First-principles data

With r²SCAN+rVV10, we obtain for ordered K1.5Na1.5Bi (space group P-3m1) a formation energy from the elements of -0.5 eV atom⁻¹.
With r²SCAN+rVV10, we obtain for the (110) surface plane of chalcopyrite MgSnP2 an ionisation energy of 5.7 eV.
Calculations on KAuTe (space group P63/mmc) with hybrid DFT (HSE06) yield a formation energy from the elements of -0.8 eV atom⁻¹.
Calculations on Sc6SeS4 (space group C2/m) with DFT (r2SCAN) yield a shear modulus μ of 50 GPa and a Young modulus of 128 GPa.
Calculations on K2Zn5Sb4 (space group Cmcm) (temperature: 300) with Boltzmann equation in PET-MAD, on a structure that the potential relaxed and DFT didn't yield a mean ratio of phonon linewidth to phonon frequency at room temperature from the Boltzmann equation with MLIP force constants of 8.86 %.
Calculations on BeAsP (space group Pna21) (carriers: holes, per-atom: 0.1) with DFT (PBEsol) (remark: the doped crystal may be unstable) yield a superconducting transition temperature at a doping of 0.1 holes per atom of 28.2 K, an anisotropic T_c at a doping of 0.1 holes per atom of 29.1 K, an electron-phonon coupling constant λ at a doping of 0.1 holes per atom of 1.41 and a ħω_log at a doping level of 0.1 holes per atom of 19.5 meV.
Calculations on ordered AlSb0.5As0.5 (space group I-42d) with r²SCAN+rVV10 yield a bulk elastic modulus of 66 GPa.
Calculations on Sr4Ga4Al3Ge16 (space group P-43n) with DFT (r2SCAN) yield a formation energy from the elements of -0.3 eV atom⁻¹.
Calculations on TeO2 (tellurium dioxide) (space group Pbcn) (wavelength: 193) with HSE06 with independent particles yield a HSE06 absorption coefficient at 193 nm of 69.87 per μm, an electronic contribution to the relative permittivity from HSE06 bands at the independent-particle level of 3.86 and an Abbe number from the HSE06 band structure of 26.9. Experimentally, TeO2 (alpha, tetragonal paratellurite, P41212) has an electronic permittivity of 5.38 (single crystal, along c, 300 K, FT-IR reflectance).
Calculations on ferroelectric orthorhombic zirconia with hybrid DFT (HSE06) yield a calculated smallest direct gap of 5.64 eV. Measurements on ZrO2 (monoclinic, P21/c) find a smallest direct gap of 5.3 eV (electron energy loss spectroscopy).
Calculations on the (110) surface plane of Cs2SnCl4 (space group I4/mmm) with r²SCAN+rVV10 (remark: may be polar) yield a surface energy of 0.4 J/m².
Calculations on Ba3Zr2O7 (space group I4/mmm) with DFT (r2SCAN) yield a shear modulus μ of 70 GPa and a Young modulus of 179 GPa.
With DFT (r2SCAN), we obtain for Ti2V8O15 (space group C2/c) a bulk elastic modulus of 219 GPa.
Calculations on Li2GaGeO3N (space group P21) with a calculation of effective masses (r²SCAN on HSE06's structure, without spin-orbit coupling) yield an electron effective mass for density of states calculations of 0.40 m_0, a DOS effective mass m_d* for holes of 6.88 m_0, an average hole effective mass of 5.26 m_0, a minimum interband spacing to the next-higher band over near-edge electron states of 2.78 eV, an effective electron mass m_n* in the direction of lowest mass of 0.37 m_0 and a heaviest principal electron mass of 0.48 m_0.
With r²SCANh, we obtain for Fe4O5 (space group Cmcm) a formation energy from the elements of -1.7 eV atom⁻¹.
Calculations on Ca3B7C13 (space group Pmm2) with DFT (PBEsol) yield a shear modulus μ of 69 GPa and a Young modulus of 176 GPa.